WO3 (Pm-3m)
functional: DFT (PBEsol)
cell volume per atom: 13.8 Å³/atom
experimental value: WO3 (P21/c): volume 13.22 Å³/atom (diffraction)

rock-salt scandium nitride (Fm3̄m), under uniaxial strain of +1.5% in the [001] direction
functional: DFT (PBEsol)
remark: without LO-TO splitting
top zone-centre optical mode: 315 cm^-1
experimental value: ScN (Fm-3m): highest zone-centre phonon 340.7 cm⁻¹ (film, spectroscopic ellipsometry)

tetragonal Hg₅Se₄Te (I4̄m2)
functional: PET-OMat-S+D3(BJ) (machine-learned potential)
B0: 46 GPa

monoclinic Al₅N₂Sb₂As (C2)
functional: PET-MAD-S 1.6 (machine-learned potential)
cell volume per atom: 18.5 Å³/atom

orthorhombic ZrHf₂TiS₈ (C222), under uniaxial strain of +1% in the [001] direction
functional: DFT (PBE)
unit-cell parameter a: 7.037 Å
b lattice parameter: 11.08 Å
c-axis length: 7.154 Å
crystallographic density Dx: 4.479 g/cm³
mean NN distance: 2.480 Å
minimum distance from Hf to its nearest neighbors: 2.523 Å

monoclinic Hf₂Ti₅IrSi₈ (Pm), +1.2% isotropic strain within the (010) plane
functional: r2SCAN meta-GGA
theoretical bandgap: 0.00 eV

MgZnO2 (P4/mmm), -1% uniaxial strain along [100]
functional: DFT (PBE)
remark: doubtful
harmonic mean of the directional hole effective masses: 0.740 m_e

rutile tin dioxide (P4₂/mnm)
functional: DFT (PBEsol)
conduction-band effective mass: 0.16 m_e
experimental value: electron mass 0.3 m_e (density-of-states)

molybdenum diselenide, ultrathin sheet, +1% uniaxial strain along the shortest lattice vector, other dimensions fixed
functional: Stillinger-Weber (force field)
energy relative to the unstrained structure: 1.074 meV/atom
2D uniaxial stress σ (positive in tension): 1.075 N/m

WNbCSi (R3m), +3.6% biaxial strain in the (0001) plane
functional: DFT (PBE)
cell volume per atom: 14.1 Å³/atom

HfZrS2Se2 (Cm), +2.25% uniaxial strain along [001], other dimensions held
functional: HSE06 hybrid DFT
theoretical bandgap: 1.23 eV

cubic Si₅C₃ (P4̄3m)
functional: DFT (PBEsol)
lowest q = 0 optical phonon frequency ν_opt (minus sign if imaginary): 239.2 cm^-1

orthorhombic SnSi₃O₈ (Cmmm), +2% isotropic strain within the (001) plane
functional: HSE06@PBE
theoretical bandgap: 4.82 eV

vanadium ditelluride, ultrathin sheet, +0.75% in-plane uniaxial strain perpendicular to the shortest lattice vector
functional: DFT-LDA
theoretical bandgap: 0.00 eV

calcite calcium carbonate (R3̄c), applied [11̄00]–[0001] shear of +2.25%
functional: r2SCAN meta-GGA
remark: doubtful
harmonic mean of the directional hole effective masses: 2.626 m_e

orthorhombic nickel germanide (Pnma), (010)-plane biaxial strain: -3%, cell clamped out of plane
functional: DFT (PBE)
density of states within about 0.2 eV of the Fermi energy: 0.281 states/eV per atom
mean in-plane stress σ∥ (positive = tensile): -9.945 GPa

rhombohedral Cs₄BiTaCl₁₂ (R3̄m), +1% isotropic strain within the (0001) plane
functional: r2SCAN+D3(BJ)-ATM
harmonic mean of the directional hole effective masses: 2.813 m_e
energy relative to the unstrained structure: 0.436 meV/atom
mean in-plane stress σ∥ (positive = tensile): 0.212 GPa

tetragonal NiCu₂Hg (P4/mmm)
functional: MACE-MPA-0 (machine-learned potential)
ΔEf: 0.14 eV per atom

KSrCO3F (P-6m2), +1.5% uniaxial strain along [0001]
functional: r2SCAN meta-GGA
lowest q = 0 optical phonon frequency ν_opt (minus sign if imaginary): 73.97 cm^-1
average high-frequency dielectric constant: 2.239
directionally averaged long-wavelength refractive index: 1.496
birefringence (ne − no): -0.109
experimental value: unstrained KSrCO3F (P-6m2): size of the birefringence 0.1117 (at 532 nm, refractive indices measured at five wavelengths)

cubic perovskite RbMgF3 (Pm-3m)
functional: DFT (PBE)
lowest q = 0 optical phonon frequency ν_opt (minus sign if imaginary): 137.1 cm^-1
average high-frequency dielectric constant: 2.187
directionally averaged long-wavelength refractive index: 1.479
birefringence (ne − no): 0.000

Zr4Ge3Sn (P3m1)
functional: PET-MAD-S 1.6 (machine-learned potential)
arithmetic mean of the Voigt and Reuss shear moduli: 14.86 GPa
modulus of elasticity (Hill average): 42.38 GPa
c11: 99.90 GPa
c12: 98.19 GPa
c13: 73.47 GPa
c33: 182.7 GPa

hexagonal Pd₈Pb₃Si (P6̄m2), under an applied pressure of 8 GPa
functional: DFT-LDA
theoretical bandgap: 0.00 eV

WMoSe₄, ultrathin sheet
functional: HSE06@PBE
valence band maximum below the vacuum level: 5.33 eV

IrVO4 (P-421m)
functional: SevenNet-l3i5 (machine-learned potential)
remark: doubtful: it relaxed to a cell whose proportions differ from the given one's by over 8%; without LO-TO splitting
top zone-centre optical mode: 621 cm^-1

cubic Na₄BrCl₃ (Pm3̄m)
functional: DFT (PBE)
cell volume per atom: 24.1 Å³/atom

InGa3Al2As6 (P3m1), -1% biaxial strain in the (11-20) plane
functional: r2SCAN meta-GGA
conduction-band effective mass: 0.12 m_e

trigonal MgCd₂ZnS₄ (P3m1)
functional: SevenNet-l3i5 (machine-learned potential)
B0: 56 GPa

monoclinic Ta₄NbHfC₄ (C2/m)
functional: DFT (PBE)
cell volume per atom: 13.1 Å³/atom

Mg3Pb3Zn2S8 (C2/m)
functional: GLLB-SC
theoretical smallest direct gap: 2.263 eV

rock-salt SnTe (Fm-3m), on the lattice of PbTe
functional: HSE06 hybrid DFT
theoretical bandgap: 0.33 eV
experimental value: unstrained SnTe (Fm-3m): band gap 0.3 eV (0 K)

hexagonal Be₂YN₂Cl (P6̄m2), -1.6% isotropic strain within the (0001) plane
functional: GW (G₀W₀@PBE)
theoretical bandgap: 2.55 eV

orthorhombic TiVGe₄ (F222), -2.4% isotropic strain within the (001) plane
functional: r2SCAN meta-GGA
density of states within about 0.2 eV of the Fermi energy: 0.354 states/eV per atom